First-principles data

We ran r²SCAN on O$_{8}$Si$_{3}$Ti (space group No. 156) and found that its computed smallest direct gap is 4.853 eV.

When HgInGaSe4 (space group Aem2) (at 0.5 GPa) is calculated with PBEsol, the computed energy gap is 0.23 eV.

When GeInZn (space group No. 216) is calculated with r²SCAN, the mean density of states in a window of roughly ±0.2 eV centred on E$_{F}$ is 0.480 states/eV per atom and the mean magnitude of the group velocity on the Fermi surface is 9.534 10⁵ m/s.

When ordered Si$_{0.5}$Ge$_{0.5}$ (space group No. 44) is calculated with revPBE (remark: doubtful: it includes the strain energy of another functional's geometry), the formation energy is 0.03 eV per atom.

When Ta2O5 (space group Cmmm) is calculated with PBE+D3(BJ), the density ρ is 7.483 g/cm³, the average nearest-neighbor distance ⟨d$_{NN}$⟩ is 1.943 Å, the a-axis length is 3.857 Å, the b is 13.11 Å, the unit-cell parameter c is 3.880 Å and the ⟨d⟩ from the Ta site to its 5 NNs is 1.956 Å. In experiments on Ta2O5 (rhombic), the density is 8.2 g/cm³.

When CoHf$_{2}$Ni$_{3}$Si$_{4}$ (space group No. 21) is calculated with PW91 (remark: doubtful: it includes the strain energy of another functional's geometry), the formation energy is -0.73 eV per atom.

When rubidium hexafluoronickelate(IV) (Rb$_{2}$NiF$_{6}$) (space group No. 225) (biaxial ε$_{∥}$ = +2%, (001) plane) is calculated with PET-OMat-S+D3(BJ) (machine-learned potential), the total energy per atom referenced to zero strain is 1.283 meV per atom and the mean in-plane stress σ$_{∥}$ (positive = tensile) is 0.604 GPa.

When wurtzite ZnS (space group P63mc) is calculated with PBEsol, the lowest optical phonon frequency at Γ (imaginary shown as negative) is 69.06 cm-1, the average ε$_{∞}$ is 5.991, the isotropically averaged refractive index n(λ → ∞) is 2.448 and the birefringence (n$_{e}$ − n$_{o}$) is 0.026. When ZnS (cubic) is measured, the refractive index is 2.368 (wavelength not clearly stated). When ZnS (wurtzite, P63mc) is measured, the size of the birefringence is 0.004 (single crystal, at 1400 nm). When ZnS (zincblende, F-43m) is measured, the electronic permittivity is 5.07.

We ran PBEsol on BaO$_{9}$Sr$_{2}$Ta$_{3}$ (space group No. 123) (remark: doubtful) and found that its mean density of states in a window of roughly ±0.4 eV centred on E$_{F}$ is 0.232 states/eV per atom.

We ran PBE+rVV10L on Co$_{2}$Rh (space group No. 164) and found that its mean density of states in a window of roughly ±0.2 eV centred on E$_{F}$ is 1.049 states/eV per atom, its spin polarisation near the Fermi level is -8.45 % and its largest atomic spin magnetic moment is 1.672 μ_B.

We ran PBEsol on ordered In$_{0.5}$Al$_{0.5}$N (space group No. 156) (uniaxial strain ∥ [1$\bar{1}$00]: +2.25%) and found that its volume is 13.0 Å^3/atom.

When FeLiMn$_{2}$O$_{6}$ (space group No. 146) is calculated with HSE06, the computed energy gap is 3.18 eV.

When Bi2FeAlO6 (space group R3) (biaxially strained by +1% in the (0001) plane) is calculated with PBEsol (remark: not the ground state), the largest atomic spin magnetic moment is 3.948 μ_B, the total energy per atom referenced to zero strain is 2.267 meV per atom and the mean in-plane stress σ$_{∥}$ (positive = tensile) is 3.371 GPa.

We ran PBE on Al$_{3}$O$_{6}$V (space group No. 146) (biaxial ε$_{∥}$ = +2%, (0001) plane) and found that its net magnetic moment μ is 0.20 Bohr magnetons per atom.

We ran SevenNet-l3i5+D3(BJ) (machine-learned potential) on ordered Ga$_{0.75}$Al$_{0.25}$Te$_{0.125}$Se$_{0.875}$ (space group No. 156) and found that its polycrystalline shear modulus in the Voigt-Reuss-Hill approximation is 12.66 GPa, its modulus of elasticity (Hill average) is 32.88 GPa, its stiffness matrix element C11 is 71.58 GPa, its stiffness matrix element C12 is 29.58 GPa, its stiffness matrix element C13 is 10.50 GPa and its stiffness matrix element C33 is 30.78 GPa.

We ran MACE-MPA-0 (machine-learned potential) on C$_{2}$TiW (space group No. 25) and found that its volume is 10.5 Å^3/atom.

When ordered Hf$_{0.25}$Zr$_{0.5}$Ti$_{0.25}$O$_{2}$ (space group No. 111) (uniaxial strain ∥ [001]: +0.75%) is calculated with SevenNet-l3i5 (machine-learned potential), the volume is 11.2 Å^3/atom.

When Hf$_{2}$O$_{6}$PbSn (space group No. 38) (biaxial ε$_{∥}$ = -1%, (010) plane) is calculated with GLLB-SC, the conduction-band effective mass is 0.38 m0.

When ordered In$_{0.6}$Ga$_{0.4}$N (space group No. 166) is calculated with MACE-MPA-0 (machine-learned potential), the bulk modulus K is 180 GPa.

When 2H delafossite silver indium oxide is calculated with PBE (remark: without LO-TO splitting), the highest optical phonon frequency at Γ is 606 cm-1. Experimentally, AgInO2 (3-layer polytype, R-3m) has a highest zone-centre phonon of 614 cm⁻¹ (powder, Raman).

We ran PBE on AgAlSSe (space group No. 160) (remark: doubtful) and found that its stiffness matrix element C44 is 11.65 GPa, its Hill-averaged Poisson ratio is 0.371, its polycrystalline longitudinal elastic wave velocity v$_{l}$ is 3.934 km s⁻¹, its polycrystalline shear wave velocity is 1.782 km s⁻¹ and its θ$_{D}$ from elastic constants is 206.9 K.

We ran PBEsol on HfGe2 (space group Cmcm) and found that its mean density of states in a window of roughly ±0.2 eV centred on E$_{F}$ is 0.261 states/eV per atom.

When Au$_{2}$Cd$_{3}$Ni$_{3}$ (space group No. 47) (biaxial ε$_{∥}$ = +1.6%, (001) plane) is calculated with PBE, the computed energy gap is 0.00 eV.

When ordered CdSnS$_{1.5}$Te$_{0.5}$ (space group No. 156) is calculated with r²SCAN, the volume is 29.9 Å^3/atom.